Simulation summary

PBE run on orthorhombic tungsten cobalt silicide (WCoSi) [Amm2] finished: a-axis lattice constant = 7.562 angstrom, b lattice parameter = 4.844 angstrom, c-axis length = 8.098 angstrom, crystal density = 12.13 g/cm³, mean nearest-neighbour distance = 2.422 angstrom, minimum distance from Co to its nearest neighbors = 2.257 angstrom
r2SCAN run on monoclinic lead tin selenide (Pb5SnSe6) [P2/m], -0.8% biaxial strain in the (010) plane finished: a-axis lattice constant = 7.485 angstrom, b lattice parameter = 4.371 angstrom, c-axis length = 10.59 angstrom, crystal density = 7.809 g/cm³, mean nearest-neighbour distance = 3.042 angstrom, minimum distance from Sn to its nearest neighbors = 3.011 angstrom
PBE run on triclinic ordered In0.25Ga0.5Al0.25Sb [P1] finished: a-axis lattice constant = 4.465 angstrom, b lattice parameter = 7.740 angstrom, c-axis length = 7.770 angstrom, crystal density = 5.037 g/cm³, mean nearest-neighbour distance = 2.710 angstrom
PBE run on NaFeAs [P4/nmm], +2% uniaxial strain along [001] (remark: doubtful) finished: a-axis lattice constant = 3.913 angstrom, c-axis length = 7.031 angstrom, crystal density = 4.744 g/cm³, mean nearest-neighbour distance = 2.558 angstrom, minimum distance from Na to its nearest neighbors = 2.991 angstrom, maximum distance from Na to its first-shell neighbors = 3.318 angstrom [observed: unstrained NaFeAs (anti-PbFCl structure, P4/nmm): a = 3.949, c = 7.04 Å (Na-deficient)]
PBE run on tetragonal Ga2AlPAs2 [I-4m2] finished: a-axis lattice constant = 4.005 angstrom, c-axis length = 16.99 angstrom, crystal density = 4.233 g/cm³, mean nearest-neighbour distance = 2.440 angstrom
PBE run on L10 CoPt, spins alternating (001) planes finished: a-axis lattice constant = 2.712 angstrom, c-axis length = 3.653 angstrom, crystal density = 15.70 g/cm³, mean nearest-neighbour distance = 2.648 angstrom [observed: CoPt (P4/mmm): a = 2.691, c = 3.684 Å (diffraction); CoPt (phase not stated): density = 15.74 g/cm³ (annealed, partially ordered)]
rev-vdW-DF2 run on PbZnSSe [P3m1], +3% uniaxial strain along [0001] finished: a-axis lattice constant = 3.925 angstrom, c-axis length = 7.540 angstrom, crystal density = 6.333 g/cm³, mean nearest-neighbour distance = 2.591 angstrom, minimum distance from Se to its nearest neighbors = 2.831 angstrom, maximum distance from Se to its first-shell neighbors = 3.267 angstrom
PBE run on monoclinic lithium hafnium oxide (Li6Hf2O7) [C2/c], -2.4% uniaxial strain along [100] finished: a-axis lattice constant = 10.18 angstrom, b lattice parameter = 6.021 angstrom, c-axis length = 10.22 angstrom, crystal density = 5.501 g/cm³, mean nearest-neighbour distance = 1.994 angstrom, minimum distance from Hf to its nearest neighbors = 2.030 angstrom [observed: Li6Hf2O7 (C2/c): a = 10.416, b = 5.968, c = 10.159 Å (powder X-ray diffraction, on the paper's own axes)]
PBEsol run on tetragonal ordered TlTa0.5Nb0.5O3 [P4/mmm], +1% uniaxial strain along [110] finished: a-axis lattice constant = 4.047 angstrom, c-axis length = 8.058 angstrom, crystal density = 9.798 g/cm³, mean nearest-neighbour distance = 2.183 angstrom, minimum distance from O to its nearest neighbors = 2.013 angstrom, maximum distance from O to its first-shell neighbors = 2.023 angstrom
r2SCAN run on tetragonal ordered Cd0.2Mg0.8O [I-4m2], +0.8% biaxial strain in the (001) plane finished: a-axis lattice constant = 3.313 angstrom, c-axis length = 23.14 angstrom, crystal density = 3.788 g/cm³, mean nearest-neighbour distance = 2.000 angstrom, minimum distance from Mg to its nearest neighbors = 1.972 angstrom, maximum distance from Mg to its first-shell neighbors = 1.985 angstrom
PBE run on monoclinic ordered Zr0.5Ti0.5H2 [C2/m], -1% biaxial strain in the (001) plane finished: a-axis lattice constant = 5.456 angstrom, b lattice parameter = 3.345 angstrom, c-axis length = 5.580 angstrom, crystal density = 4.826 g/cm³, mean nearest-neighbour distance = 1.952 angstrom, minimum distance from Zr to its nearest neighbors = 2.032 angstrom
PBEsol run on triclinic In2Ga4ScAlO12 [P1] finished: a-axis lattice constant = 6.188 angstrom, b lattice parameter = 6.222 angstrom, c-axis length = 6.971 angstrom, crystal density = 5.728 g/cm³, mean nearest-neighbour distance = 1.917 angstrom
PBE run on MnPS3, 2D sheet (remark: not the ground state) finished: a-axis lattice constant = 6.086 angstrom, mean nearest-neighbour distance = 2.165 angstrom, vertical height h between the lowest and highest atoms = 3.249 angstrom, minimum distance from S to its nearest neighbors = 2.052 angstrom, maximum distance from S to its first-shell neighbors = 2.052 angstrom
PBEsol run on rhombohedral InAl2B2N5 [R3m] finished: a-axis lattice constant = 2.973 angstrom, c-axis length = 37.28 angstrom, crystal density = 4.546 g/cm³, mean nearest-neighbour distance = 1.715 angstrom
r2SCAN run on AlInN2 [Cm], +1.5% biaxial strain in the (001) plane finished: a-axis lattice constant = 12.30 angstrom, b lattice parameter = 3.353 angstrom, c-axis length = 5.751 angstrom, crystal density = 5.408 g/cm³, mean nearest-neighbour distance = 1.968 angstrom, minimum distance from In to its nearest neighbors = 2.111 angstrom
r2SCAN run on monoclinic InZnSiN3 [Cc], +1.2% biaxial strain in the (001) plane finished: a-axis lattice constant = 9.866 angstrom, b lattice parameter = 5.708 angstrom, c-axis length = 5.130 angstrom, crystal density = 5.755 g/cm³, mean nearest-neighbour distance = 1.857 angstrom, minimum distance from In to its nearest neighbors = 2.131 angstrom